RPBE gives cubic BaTiO₃ (Pm3̄m) an average volume per atom of 13 A^3/atom. Experiment gives it a volume of 13.61 Å³/atom (diffraction). rev-vdW-DF2 gives Ta4WN4Cl4 (P3m1) an average volume per atom of 17 A^3/atom. DFT (PBEsol) predicts that LuRu3B2 (P6/mmm) (+1.5% biaxial strain in the (0001) plane) has an average volume per atom of 13 A^3/atom. Experimentally, unstrained LuRu3B2 (P6/mmm) has a volume of 12.88 Å³/atom (diffraction). PBE+D3(BJ) predicts that SnF₂Br₂ (Cmmm) has an average volume per atom of 28 A^3/atom. DFT (PBE) predicts that LiErV (P6₃mc) has an average volume per atom of 21 A^3/atom. DFT (PBEsol) gives tetrataenite (NiFe) an average volume per atom of 11 A^3/atom. Experimentally, NiFe (P4/mmm) has a volume of 11.49 Å³/atom (diffraction). DFT (PBEsol) predicts that Pb₂HfZrO₆ (P4/mmm) has an average volume per atom of 14 A^3/atom. SevenNet-0 (machine-learned potential) predicts that rutile FeF₂ (P4₂/mnm) (-0.5% uniaxial strain parallel to [001]) has an average volume per atom of 13 A^3/atom. In experiments on unstrained FeF2 (P42/mnm), the volume is 12.16 Å³/atom (diffraction). TPSS gives HfTaNbTiO₈ (Cmm2) an average volume per atom of 12 A^3/atom. DFT-LDA predicts that MgLu₂O₄ (I4/mmm) (pressurized to 3 GPa) has an average volume per atom of 11 A^3/atom. r2SCAN meta-GGA predicts that WGeSi (I4mm) (pressurized to 3 GPa) has an average volume per atom of 14 A^3/atom. DFT (PBE) predicts that CuSiP₂ (I4̄2d) (ε_biax = +2.4% in the (001) plane) has an average volume per atom of 19 A^3/atom. SevenNet-l3i5 (machine-learned potential) gives NbAs (I41md) an average volume per atom of 18 A^3/atom. Experimentally, it has a volume of 17.39 Å³/atom (diffraction). MACE-MPA-0 (machine-learned potential) gives K₂Si₄O₉ (P1̄) (-0.8% uniaxial strain parallel to [100]) an average volume per atom of 17 A^3/atom. As measured, unstrained K2Si4O9 (P63/m) has a volume of 12.00 Å³/atom (diffraction). DFT (PBE) predicts that PbTiN2 (R-3m) (at 4 GPa) has an average volume per atom of 13 A^3/atom. DFT (PBEsol) predicts that MoTe2 (Pa-3) has an average volume per atom of 24 A^3/atom. When MoTe2 (P63/mmc) is measured, the volume is 24.96 Å³/atom (diffraction).